{"compound": "Co2 Pb2 Sr1", "space_group": "I4/mmm", "system": "in the SrCo2Sn2 lattice", "method": "DFT-PBEsol", "minimum optical phonon frequency ω_min at the Γ point (imaginary modes negative) [cm-1]": 50.64}
{"compound": "B2 Ge1 Mg1 N4", "space_group": "I-42m", "system": "external pressure of 8 GPa", "method": "DFT-PBEsol", "minimum optical phonon frequency ω_min at the Γ point (imaginary modes negative) [cm-1]": 320.4, "mean clamped-ion dielectric constant": 5.312, "zero-frequency electronic refractive index (directional average)": 2.305, "birefringence (n_e − n_o)": 0.098}
{"compound": "Ba2 Pb1 Si1 Zn2", "space_group": "P-6m2", "system": "+2.25% shear, axes [1-100] and [11-20]", "method": "PET-OMat-S (machine-learned potential)", "minimum optical phonon frequency ω_min at the Γ point (imaginary modes negative) [cm-1]": 14.40}
{"compound": "Cd1 Se3 Te1 Zn3", "space_group": "R3m", "method": "DFT-HSE06", "minimum optical phonon frequency ω_min at the Γ point (imaginary modes negative) [cm-1]": 54.04}
{"compound": "Ba2 Ca1 Sr1", "space_group": "P4mm", "method": "PET-MAD-S 1.6 (machine-learned potential)", "minimum optical phonon frequency ω_min at the Γ point (imaginary modes negative) [cm-1]": 56.46}
{"compound": "Ba1 S1 Se2", "space_group": "P-421m", "system": "-3% axial strain in the [100] direction", "method": "DFT-PBEsol", "minimum optical phonon frequency ω_min at the Γ point (imaginary modes negative) [cm-1]": 64.58}
{"compound": "NiAs-type niobium(II) sulfide", "space_group": "P63/mmc", "system": "+2% axial strain in the [1-100] direction", "method": "DFT-r2SCAN", "minimum optical phonon frequency ω_min at the Γ point (imaginary modes negative) [cm-1]": 140.6}
{"compound": "layered LiCoO2", "space_group": "R-3m", "method": "DFT-r2SCAN", "minimum optical phonon frequency ω_min at the Γ point (imaginary modes negative) [cm-1]": 248.4, "mean phonon thermal conductivity κ_ph at a temperature of 300 K [W m⁻¹ K⁻¹]": 32.43, "κ_ph(300 K) perpendicular to the c axis [W m⁻¹ K⁻¹]": 44.17, "c-axis component of the lattice thermal conductivity tensor at 300 K [W m⁻¹ K⁻¹]": 8.956, "isotropic average of the lattice thermal conductivity tensor at 300 K in the absence of isotopic disorder [W m⁻¹ K⁻¹]": 33.14, "expt.": "thermal conductivity 4 W/(m K) (polycrystal, 280 K, steady-state)"}